DFT results

Experiment gives TiO2 (P42/mnm) a Poisson's ratio of 0.28 (296 K, purity 99.6%, sample density 4.01 g/cm3). Experiment gives TiO2 (phase not stated) a shear modulus of 111 GPa and a Young's modulus of 283 GPa (298 K, isotropic average from single-crystal elastic constants). fluorite TiO2 in Fm-3m was studied in MACE-MPA-0 (machine-learned potential), where its shear modulus (Hill average) equals 84.50 GPa, its Young's modulus (Hill average) equals 226.3 GPa, its energy relative to the Pbcn structure equals 240.3 meV/atom and its Poisson's ratio (Hill average) equals 0.339. Within hybrid DFT (HSE06), As2BaO8Ti in No. 147 is found to have a computed smallest direct gap of 4.648 eV and a median energy of the optical transitions of 9.860 eV. Within DFT-PBEsol, Ga2PdSc2 in No. 127 is found to have a bulk modulus of 106 GPa. Within TM, Y2C3N6 in C2/m (+2% uniaxial strain along [010], other dimensions held) is found to have a computed smallest direct gap of 2.547 eV. ordered Cd0.2Hg0.8Se0.6Te0.4 in No. 8 was studied in DFT (r2SCAN), where its volume equals 31.7 Å³ per atom. Within DFT (LDA), Ge3Sc2Se3Te3 in R3m (+1.2% biaxial strain in the (0001) plane) is found to have a density of states within about 0.4 eV of the Fermi level of 0.248 states/eV per atom. Within DFT (r2SCAN), BaBiCuS3 in No. 11 (remark: doubtful) is found to have a hole mass (harmonic mean over directions) of 1.631 m_e. Al3PdRh2Zr3 in No. 189 was studied in PET-OMat-S (machine-learned potential), where its shear modulus (Hill average) equals 48.70 GPa, its Young's modulus (Hill average) equals 130.4 GPa, its elastic constant C11 equals 197.7 GPa, its elastic constant C12 equals 88.24 GPa, its elastic constant C13 equals 122.8 GPa and its elastic constant C33 equals 152.7 GPa. Within DFT (LDA), L12 TiPd3 in Pm-3m (-3% biaxial strain in the (111) plane) is found to have a density of states within about 0.2 eV of the Fermi level of 0.557 states/eV per atom, a mean Fermi velocity of 2.157 10⁵ m/s, an energy relative to the unstrained cell of 42.28 meV/atom and a mean in-plane stress, positive in tension of -16.99 GPa. SbSc5 in No. 65 (pressure: 2 GPa) was studied in DFT (r2SCAN), where its longest distance from Sb to its first shell of neighbours equals 3.270 Å and its change in volume equals -2.912 %. Within DFT (LDA), dhcp Al (+1.5% biaxial strain parallel to (0001)) (remark: without LO-TO splitting) is found to have a top optical phonon of 326 cm⁻¹. Within PBEsol+DMFT, Fe5Mn2Ti in No. 139 (+3% biaxial strain parallel to (001)) is found to have a largest lasting moment of a d shell in the paramagnet of 3.055 μB and a largest instantaneous moment of a d shell of 3.372 μB. Within DFT-PBEsol, Al2BaO6Ti in No. 146 (R3 configuration, 67% heteroatomic pairs) is found to have an energy relative to the R-3 order with 67% unlike pairs of -1.437 meV/atom. Hf4MgN2S in No. 187 was studied in DFT-PBEsol, where its density of states within about 0.2 eV of the Fermi level equals 0.371 states/eV per atom. Within DFT-PBEsol, K2TeCl4I2 in I4/m (remark: without LO-TO splitting) is found to have a top optical phonon of 261 cm⁻¹. Within r²SCAN+D3(BJ), β-O2Te is found to have a mean electron mass of 0.52 electron masses. Within evGW0@r²SCAN, ordered GeSe0.25Te0.75 in No. 26 is found to have a computed smallest direct gap of 0.539 eV. Within hybrid DFT (HSE06), CrZn3 in I4/mmm (spins alternating (001) planes) is found to have a computed band gap of 0.00 eV. Within HSE06@PBE, HfO5W in No. 6 is found to have a computed smallest direct gap of 3.333 eV. VFe8 in I4/mmm (+0.75% biaxial strain in the (001) plane) was studied in DFT-PBEsol (remark: doubtful), where its strain normal to the (001) plane equals -0.755 %. Within DFT-PBEsol, CuFSSr in No. 129 is found to have an onset of strong absorption (10 per μm) of 2.842 eV, a reflectance at 589 nm of 22.25 %, a refractive index at 589 nm of 2.780, an extinction coefficient at 589 nm of 0.116, a refractive index at 193 nm of 2.460 and an extinction coefficient at 193 nm of 0.852. Within hybrid DFT (HSE06), KScSiSe2S2 in P21 (on the lattice of KYSiSe2S2) is found to have a mean distance to the nearest neighbour of 2.395 Å and a mean distance from the Sc site to its 7 nearest neighbours of 2.812 Å. GeO3Ti in No. 99 was studied in DFT-PBEsol, where its volume equals 12.3 Å³ per atom. C2GaMo3 in No. 194 was studied in vdW-DF2, where its density of states within about 0.4 eV of the Fermi level equals 0.696 states/eV per atom. Within hybrid DFT (HSE06), Fe2InTi in No. 123 (↑↓↑↓ spin order) (remark: doubtful: it includes the strain energy of another functional's geometry) is found to have an energy relative to the parallel start of 261.9 meV per Fe atom. Within mBEEF, Sb3Sc4Se in No. 25 is found to have a density of states within about 0.2 eV of the Fermi level of 0.396 states/eV per atom. Within EV93, AlCu5Ni6 in No. 71 (under uniaxial strain of +1% in the [010] direction) is found to have a density of states within about 0.4 eV of the Fermi level of 1.106 states/eV per atom. CoNiSi2V2 in No. 115 (-1% biaxial strain parallel to (001)) was studied in optB88-vdW (remark: doubtful), where its net moment equals 0.10 μB per atom. Experimentally, unstrained RuGe (B20 cubic, P213) has a band gap of 0.15 eV (ceramic, electrical resistivity). Within DFT-PBEsol, RuGe in P6/mmm (on the lattice of FeGe) is found to have a computed band gap of 0.00 eV. Within DFT-PBEsol, LaPdSn2 in No. 129 is found to have a volume of 24.7 Å³ per atom. CsErTe2 in No. 166 was studied in MACE-MPA-0 (machine-learned potential), where its elastic constant C44 equals 14.52 GPa, its Poisson's ratio (Hill average) equals 0.252, its longitudinal speed of sound in a polycrystal equals 2.812 km/s, its transverse speed of sound in a polycrystal equals 1.620 km/s and its elastic Debye temperature equals 156.9 K. Within DFT-PBEsol, ordered AlSb0.5As0.5 in No. 166 (remark: without LO-TO splitting) is found to have a top optical phonon of 383 cm⁻¹.